Calculated properties

## Y$_2$MnCoO$_6$ (No. 187), (11$\bar{2}$0) in-plane biaxial strain of +1%
PBEsol results
remark: not the ground state
net magnetic moment μ: 0.6 Bohr magnetons per atom

## Ta$_2$O$_5$ (No. 65), -1.5% uniaxial deformation along [010]
PBE0@PBE results
calculated smallest valence-to-conduction band gap at the same k-point: 5.127 eV
experiment: unstrained Ta2O5 (Amm2): band gap 4.0 eV (powder, diffuse reflectance)

## 2H-GaP
PBEsol results
isotropic shear modulus μ (Hill approximation): 49.44 GPa
modulus of elasticity (Hill average): 124.7 GPa
elastic stiffness constant C$_{11}$: 159.2 GPa
elastic stiffness constant C$_{12}$: 57.76 GPa
elastic stiffness constant C$_{13}$: 40.70 GPa
experiment: GaP (F-43m): shear modulus 55.3 GPa (isotropic average of measured elastic constants); GaP (zincblende, F-43m): Young's modulus 142.9 GPa (isotropic polycrystal average)

## InBNP (No. 156)
PBEsol results
frequency of the lowest Γ-point optical mode (negative values denote imaginary frequencies): 126.5 1/cm

## HfZrTiN$_3$ (No. 156)
SevenNet-l3i5 (machine-learned potential) results
atomic volume: 11 Å³/atom

## 4H-C
WC results
atomic volume: 6 Å³/atom
experiment: C (Fd-3m): volume 5.67 Å³/atom (293 K, diffraction)

## MoFeB$_8$ (No. 12)
MACE-MPA-0 (machine-learned potential) results
atomic volume: 8 Å³/atom

## WRu (No. 166)
PBE results
near-Fermi-level density of states (DOS, window half-width ≈ 0.2 eV): 0.920 states/eV per atom
mean carrier speed at the Fermi energy: 5.698 10⁵ m/s

## RhNiCu (No. 107), (001) in-plane biaxial strain of +1%
PET-OMat-S (machine-learned potential) results
strain-induced change in total energy: 1.244 meV per atom
average in-plane normal stress (+ tensile, − compressive): 1.598 GPa

## Na2S (P63/mmc), at 4 GPa
HSE06@PBE results
calculated energy band gap: 3.0 eV

## WTiO4 (P-421m), +1.5% biaxial strain in the (001) plane
CHGNet 0.3.0 (machine-learned potential) results
remark: doubtful: it relaxed to a cell whose proportions differ from the given one's by over 8%
strain-induced change in total energy: 1.015 meV per atom
average in-plane normal stress (+ tensile, − compressive): 1.148 GPa

## In2AlGaO6 (Cm), +4.5% biaxial strain in the (100) plane, other dimensions held
PET-OMat-S (machine-learned potential) results
strain-induced change in total energy: 39.16 meV per atom
average in-plane normal stress (+ tensile, − compressive): 10.38 GPa

## WMo$_2$N$_3$ (No. 187)
PBE results
remark: doubtful: it includes the strain energy of another functional's geometry
ΔE$_f$: -0.3 eV/atom

## CdHgSTe (No. 25), (001) in-plane biaxial strain of -1%
PET-MAD-S 1.6 (machine-learned potential) results
atomic volume: 30 Å³/atom

## GeSnSe4, sheet, +2.4% biaxial strain in its plane
LDA results
remark: without LO-TO splitting
maximum zone-center phonon frequency (no LO-TO splitting): 276 1/cm

## Ti$_5$NbC$_3$N$_3$ (No. 8), -1.6% uniaxial deformation along [100]
PBEsol results
atomic volume: 10 Å³/atom

## AuNiPdSn (No. 156), (11$\bar{2}$0) in-plane biaxial strain of -1%
PBEsol results
atomic volume: 18 Å³/atom

## BaTaO$_3$ (No. 221)
MACE-MPA-0 (machine-learned potential) results
isotropic shear modulus μ (Hill approximation): 72.08 GPa
modulus of elasticity (Hill average): 188.4 GPa
elastic stiffness constant C$_{11}$: 297.0 GPa
elastic stiffness constant C$_{12}$: 95.18 GPa
elastic stiffness constant C$_{44}$: 57.40 GPa
isotropic Poisson ratio (VRH): 0.307

## TiSi$_4$C$_5$ (No. 160), under 2 GPa pressure
LDA results
CBM effective mass: 1.08 mₑ

## Mo$_4$GaSe$_8$ (No. 216), (111) in-plane biaxial strain of +1%
PBEsol results
remark: doubtful: the cells may differ in a second way, such as a distortion that only some of them made, so their differences needn't come from the stated change
net magnetic moment μ: 0.1 Bohr magnetons per atom

## In2PSb (R3m), -1% biaxial strain in the (0001) plane
r2SCAN results
calculated energy band gap: 0.0 eV

## tetragonal Mo$_5$Si$_3$ (No. 140), (110) in-plane biaxial strain of +3%
PET-OMat-S (machine-learned potential) results
atomic volume: 15 Å³/atom
experiment: unstrained Mo5Si3 (I4/mcm): volume 14.17 Å³/atom (diffraction)

## Ho2Mn5Rh6Co6 (R3m)
PBE results
length of lattice vector a: 8.740 Å
lattice parameter c: 12.10 Å

## Mn$_2$P$_2$S$_3$Se$_3$ (No. 146), (0001) in-plane biaxial strain of -0.5%
r2SCAN+rVV10 results
length of lattice vector a: 6.167 Å
lattice parameter c: 19.74 Å
theoretical density: 3.870 g/cc
mean nearest-neighbour distance: 2.205 Å
shortest bond length from Mn to its first coordination sphere: 2.597 Å
maximum first-shell Mn–neighbour separation r$_{max}$: 2.708 Å